Calculated properties

monoclinic IrRh2Si2 in C2/m, #12; r2SCAN meta-GGA; computed bandgap energy: 0.0 eV
orthorhombic YInS3 in Cmc21, #36; HSE06+D3(BJ); computed bandgap energy: 2.8 eV
rhombohedral WV2TaC4 in R3m, #160; r2SCAN meta-GGA; computed bandgap energy: 0.0 eV
YTi2Rh3 in P4/mmm; HISS+SOC; computed bandgap energy: 0.0 eV
pyrite-type TiO2 in Pa-3; HSE06 hybrid DFT; computed bandgap energy: 2.9 eV; vs lab value: TiO2 (phase not stated): band gap 3.2 eV
trigonal Zr2S3Te in P3m1, #156, +0.5% biaxial strain in the (0001) plane; TM; computed bandgap energy: 0.0 eV
tetragonal In2PbF4 in I4/mmm, #139; HSEsol+SOC; computed bandgap energy: 1.8 eV
trigonal Mg2CdZnS4 in P3m1, #156; B1WC; computed bandgap energy: 3.0 eV
cubic CuPdP in F-43m, #216; WC; computed bandgap energy: 0.0 eV
LaCo4Al3 in R-3m; optB88-vdW; computed bandgap energy: 0.0 eV
Li3AgBr3I in Cm; HSE06 hybrid DFT; computed bandgap energy: 4.3 eV
rhombohedral Cd5S2Se3 in R3m, #160, +0.5% biaxial strain in the (0001) plane; r2SCANh; computed bandgap energy: 1.6 eV
tetragonal Ta3Pd2 in I4/mmm, #139, +1% biaxial strain in the (001) plane; r2SCAN meta-GGA; computed bandgap energy: 0.0 eV
CsKTlTaSe4 in I222; HSE06 hybrid DFT; computed bandgap energy: 3.1 eV
monoclinic MgCd3SeTe3 in Cm, #8; M11; computed bandgap energy: 6.0 eV
alpha-Bi2SeO5 in Aem2, #39; HISS+SOC; computed bandgap energy: 4.2 eV
tetragonal MgZnO2 in I41/amd, #141, at 5 GPa; TPSSh; computed bandgap energy: 3.1 eV; vs lab value: Mg0.5Zn0.5O (alloy): band gap 4.5 eV (film, metastable solid solution)
zinc-blende beryllium sulfide in F-43m, #216, +1% uniaxial strain along [001]; HSE06 hybrid DFT; computed bandgap energy: 4.1 eV; vs lab value: unstrained BeS (F-43m): band gap 5.5 eV
Sr4Ti3O10 in I4/mmm, -1% biaxial strain in the (001) plane; r2SCAN+D3(BJ); computed bandgap energy: 2.3 eV; vs lab value: Sr4Ti3O10 (I4/mmm): band gap 3.39 eV (film, 49.3 nm, in the basal plane, ellipsometry and reflectivity)
hexagonal Hf3IrAl3Si2 in P-62m, #189; HISS; computed bandgap energy: 0.0 eV
cubic La3CoSb in Pm-3m, #221; r2SCAN meta-GGA; computed bandgap energy: 0.0 eV
monoclinic Hf3TaRh4 in Cm, #8; r2SCAN meta-GGA; computed bandgap energy: 0.0 eV
rhombohedral CsNCO in R3m, #160; PBE0; computed bandgap energy: 6.2 eV
tetragonal GaAl3N4 in P-4m2, #115; sX-LDA; computed bandgap energy: 4.2 eV; vs lab value: Al0.75Ga0.25N (alloy, wurtzite, P63mc): band gap 5.25 eV (film, 300 K, deep-UV photoluminescence)
ZnIn2SnN4 in I-4; HSE06 hybrid DFT; computed bandgap energy: 0.9 eV
As5P3 in P3m1, +3% uniaxial strain along [11-20], other dimensions held; vdW-DF-cx (remark: doubtful: it relaxed to a cell whose proportions differ from the given one's by over 8%); computed bandgap energy: 0.0 eV
Sr2CdI6 in P-31m, at 1.5 GPa; RS-DDH; computed bandgap energy: 3.9 eV
rhombohedral Sr2PtSe in R-3m, #166; HSE12s; computed bandgap energy: 1.7 eV
orthorhombic AlBiO4 in Cmmm, #65; B3LYP; computed bandgap energy: 1.7 eV
tetragonal Pd3FeZn2 in P4/mmm, #123, on the lattice of Pd3FeCu2; HSEsol; computed bandgap energy: 0.0 eV
Cs2K2ZnP2 in R-3m; DSH; computed bandgap energy: 2.2 eV
Mo3In in P4/mmm; SCAN; computed bandgap energy: 0.0 eV